Task: estimate the DFT-PBEsol result for monoclinic PdNi7Ge7Si (space group Pm, No. 6) (-1.6% (001) biaxial strain).
Answer: DOS within ~0.4 eV of EF 0.360 states/eV per atom

Task: estimate the DFT-r2SCAN result for Ta2Al3C4 (space group P63/mmc) (at 10 GPa).
Answer: DOS within ~0.4 eV of EF 0.125 states/eV per atom

Q: What does MS2 give for rhombohedral LiFe6SnGe3 (space group R3m, No. 160) (-2.4% (0001) biaxial strain)?
A: The DOS within ~0.4 eV of EF is 0.504 states/eV per atom, the spin polarisation in the vicinity of the Fermi level is -49.51 % and the maximum local spin moment is 1.674 μB.

Task: estimate the DFT-PBEsol result for trigonal GeSi14C (space group P3m1, No. 156) (+0.8% strain applied along the [11-20] axis).
Answer: DOS within ~0.4 eV of EF 0.077 states/eV per atom, strain energy Es 0.478 meV atom⁻¹ and uniaxial stress (+ tensile, − compressive) 1.081 GPa

Task: estimate the DFT (LDA) result for Ti2C (space group Fd-3m).
Answer: DOS within ~0.4 eV of EF 0.518 states/eV per atom

Q: What does DFT (LDA) give for Ni (space group Fm-3m) (spins alternating (001) planes) (remark: doubtful)?
A: The DOS within ~0.4 eV of EF is 2.052 states/eV per atom.

Q: What does DFT-r2SCAN give for orthorhombic WTaAl4 (space group Imma, No. 74)?
A: The DOS within ~0.4 eV of EF is 0.519 states/eV per atom.

In experiments on Ni0.5Pt0.5 (alloy, Fm-3m), the ordered moment is 0.28 μB (for Ni, magnetic diffuse neutron scattering).
Q: What does DFT-r2SCAN give for L10 NiPt (space group P4/mmm, No. 123) (ferromagnetic order)?
A: The DOS within ~0.4 eV of EF is 1.032 states/eV per atom, the spin polarisation in the vicinity of the Fermi level is -59.47 % and the maximum local spin moment is 0.926 μB.

Task: estimate the DFT-PBE result for tetragonal MnPt6Ni5 (space group P4/mmm, No. 123) (+1% (001) biaxial strain).
Answer: DOS within ~0.4 eV of EF 1.363 states/eV per atom, spin polarisation in the vicinity of the Fermi level -36.19 %, maximum local spin moment 3.705 μB and mean in-plane stress σ∥ (positive = tensile) 2.067 GPa

Task: estimate the DFT-PBEsol result for trigonal Ti3Ta3Al2C4 (space group P-3m1, No. 164) ((11-20) in-plane biaxial strain of +1.6%, no out-of-plane cell relaxation).
Answer: DOS within ~0.4 eV of EF 0.305 states/eV per atom

Q: What does DFT-PBEsol give for orthorhombic Ti2NbVSi8 (space group C222, No. 21) (+2.25% shear, axes [010] and [100])?
A: The DOS within ~0.4 eV of EF is 0.317 states/eV per atom, the strain energy Es is 2.046 meV atom⁻¹ and the shearing stress is 2.120 GPa.

Q: What does DFT-PBEsol give for orthorhombic ordered Co2Ge0.75Si0.25 (space group Pmm2, No. 25) (lattice fixed to that of Pd8Ge3Si)?
A: The DOS within ~0.4 eV of EF is 1.454 states/eV per atom, the spin polarisation in the vicinity of the Fermi level is -57.97 % and the maximum local spin moment is 1.415 μB.

As measured, MnS2 (Pa-3) has an ordered moment of 5 μB (for Mn, 4.2 K).
Q: What does DFT-PBE give for cubic MnS2 (manganese disulphide) (space group Fd-3m, No. 227) (opposite spins on successive (001) layers)?
A: The DOS within ~0.4 eV of EF is 0.332 states/eV per atom and the maximum local spin moment is 2.564 μB.

Q: What does DFT-r2SCAN give for Si11C (space group Pm) (-1% biaxial strain in the (001) plane)?
A: The DOS within ~0.4 eV of EF is 0.047 states/eV per atom, the strain energy Es is 2.889 meV atom⁻¹ and the mean in-plane stress σ∥ (positive = tensile) is -2.519 GPa.

Q: What does DFT-PBE give for ZnFeNiO4 (space group Imma)?
A: The DOS within ~0.4 eV of EF is 0.441 states/eV per atom and the maximum local spin moment is 1.299 μB.

Q: What does revPBE give for Mg3PdCu8 (space group P-4m2)?
A: The DOS within ~0.4 eV of EF is 0.353 states/eV per atom.

Task: estimate the DFT-PBE result for Cu2NiO3 (space group P42/mmc) (+2.4% uniaxial strain along [110], other dimensions held).
Answer: DOS within ~0.4 eV of EF 0.643 states/eV per atom, strain energy Es 2.212 meV atom⁻¹ and uniaxial stress (+ tensile, − compressive) 3.822 GPa

Task: estimate the WC result for cubic Mn4Ni3Pd (space group Im-3m, No. 229).
Answer: DOS within ~0.4 eV of EF 0.753 states/eV per atom and maximum local spin moment 3.438 μB

Task: estimate the DFT-PBE result for hexagonal TaZn2 (space group P63/mmc, No. 194) (+2% (0001) biaxial strain).
Answer: DOS within ~0.4 eV of EF 0.506 states/eV per atom, strain energy Es 9.975 meV atom⁻¹ and mean in-plane stress σ∥ (positive = tensile) 5.396 GPa

Q: What does DFT-r2SCAN give for B2NAs (space group Imm2)?
A: The DOS within ~0.4 eV of EF is 0.103 states/eV per atom.

Q: What does DFT-r2SCAN give for trigonal Ag2ZnSnH8 (space group P3m1, No. 156)?
A: The DOS within ~0.4 eV of EF is 0.093 states/eV per atom.

Q: What does DFT-PBEsol give for tetragonal HfSi5Ge6 (space group P-4m2, No. 115)?
A: The DOS within ~0.4 eV of EF is 0.233 states/eV per atom.

Q: What does PBE+D3(BJ) give for WZrTe4 (space group P21/m)?
A: The DOS within ~0.4 eV of EF is 0.393 states/eV per atom.

Task: estimate the optB88-vdW result for hexagonal ordered ReS1.5Se0.5 (space group P-6m2, No. 187).
Answer: DOS within ~0.4 eV of EF 0.860 states/eV per atom

Q: What does DFT-PBE give for trigonal Ta5Cr3Al2C6 (space group P3m1, No. 156) (remark: doubtful)?
A: The DOS within ~0.4 eV of EF is 0.474 states/eV per atom.

Q: What does MS2 give for GaSiGe2 (space group P1) (P1 order with 62% unlike pairs) (remark: doubtful)?
A: The DOS within ~0.4 eV of EF is 0.329 states/eV per atom.

Task: estimate the PBE+D3(BJ) result for trigonal InBiSe (space group P3m1, No. 156) (-0.8% (0001) biaxial strain).
Answer: DOS within ~0.4 eV of EF 0.551 states/eV per atom

Q: What does DFT (LDA) give for trigonal ZrTa5CN5 (space group P3m1, No. 156)?
A: The DOS within ~0.4 eV of EF is 0.260 states/eV per atom.

Task: estimate the DFT-PBEsol result for RuPtCu2Al8 (space group C222) (-1.5% biaxial strain in the (001) plane).
Answer: DOS within ~0.4 eV of EF 0.415 states/eV per atom, strain energy Es 4.698 meV atom⁻¹ and mean in-plane stress σ∥ (positive = tensile) -3.533 GPa

Q: What does DFT-r2SCAN give for orthorhombic TaMo3As4 (space group Cmc21, No. 36)?
A: The DOS within ~0.4 eV of EF is 0.538 states/eV per atom.

Task: estimate the rSCAN result for CoNiSi4 (space group I41/amd) (-0.8% uniaxial strain along [110]).
Answer: DOS within ~0.4 eV of EF 0.180 states/eV per atom

Q: What does DFT-PBE give for rhombohedral TaNb2WCo8 (space group R3m, No. 160) (spin polarization neglected)?
A: The DOS within ~0.4 eV of EF is 1.581 states/eV per atom and the energy relative to the ferromagnetically initialized state is 1.60 meV per Co atom.